{"compound": "Pb₄AtI₇", "space_group": "Cm", "method": "rVV10", "V/N [Å³ per atom]": 43.1}
{"compound": "YSc₂Pd₄In", "space_group": "R3̄m", "method": "r2SCAN", "V/N [Å³ per atom]": 18.6}
{"compound": "Hf₂NiSi₂", "space_group": "P4/mbm", "method": "PET-OMat-S (machine-learned potential)", "V/N [Å³ per atom]": 15.8}
{"compound": "wurtzite BAs", "space_group": "P63mc", "method": "PET-MAD-S 1.6 (machine-learned potential)", "V/N [Å³ per atom]": 13.7, "experiment": "BAs (F-43m): volume 13.63 Å³/atom (diffraction)"}
{"compound": "AgAlSiSe₄", "space_group": "I4̄", "method": "PBEsol", "V/N [Å³ per atom]": 23.7}
{"compound": "La₄GaSb", "space_group": "C2/c", "method": "BLYP", "V/N [Å³ per atom]": 34.6}
{"compound": "HfTiMo₂W₂O₁₈", "space_group": "I4mm", "method": "PBEsol", "V/N [Å³ per atom]": 14.4}
{"compound": "TiHf₆Zr₂", "space_group": "Amm2", "method": "r2SCAN+rVV10", "V/N [Å³ per atom]": 21.4}
{"compound": "Sr₂TiRuO₆", "space_group": "P4/mmm", "method": "SevenNet-0 (machine-learned potential)", "V/N [Å³ per atom]": 12.4}
{"compound": "TaTi₂NbAl₄", "space_group": "I4/mmm", "method": "r2SCAN", "V/N [Å³ per atom]": 16.4}
{"compound": "HfMnCu₄Ga₂", "space_group": "P4/mmm", "method": "r2SCAN", "V/N [Å³ per atom]": 13.8}
{"compound": "InSeF", "space_group": "C2/m", "method": "PET-MAD-S 1.6+D3(BJ) (machine-learned potential)", "V/N [Å³ per atom]": 21.1}
{"compound": "MgCoO₃", "space_group": "R3̄", "method": "PET-OMat-S (machine-learned potential)", "V/N [Å³ per atom]": 9.6}
{"compound": "IrO2", "space_group": "P42/mnm", "method": "MACE-MPA-0 (machine-learned potential)", "V/N [Å³ per atom]": 11.1, "experiment": "volume 10.68 Å³/atom (diffraction)"}
{"compound": "Cs₂AuCuTeSe", "space_group": "P1", "method": "PET-OMAD-S (machine-learned potential)", "V/N [Å³ per atom]": 39.2}
{"compound": "HfNb₃In₂", "space_group": "P1", "method": "MACE-MPA-0 (machine-learned potential)", "V/N [Å³ per atom]": 19.9}
{"compound": "Nb₃ZnMg₂", "space_group": "P4/mmm", "method": "r2SCAN", "V/N [Å³ per atom]": 17.9}
{"compound": "Ti₄CuNiAl₆", "space_group": "P3̄m1", "method": "r2SCAN", "remark": "doubtful", "V/N [Å³ per atom]": 15.0}
{"compound": "WHg2TlF6", "space_group": "Immm", "method": "r2SCAN+SOC", "V/N [Å³ per atom]": 21.7}
{"compound": "K₂MnGeF₆", "space_group": "R3̄", "method": "PBEsol", "V/N [Å³ per atom]": 15.4}
{"compound": "Sr₄RhAg", "space_group": "C2/c", "method": "r2SCAN", "V/N [Å³ per atom]": 35.4}
{"compound": "ZnCd₅Se₃S₃", "space_group": "Pm", "method": "PBEsol", "V/N [Å³ per atom]": 25.5}
{"compound": "ScInTiZnN", "space_group": "Pmmm", "method": "r2SCAN", "V/N [Å³ per atom]": 16.5}
{"compound": "Y₈Ag₂Ga", "space_group": "C2/m", "method": "MACE-MPA-0 (machine-learned potential)", "V/N [Å³ per atom]": 27.7}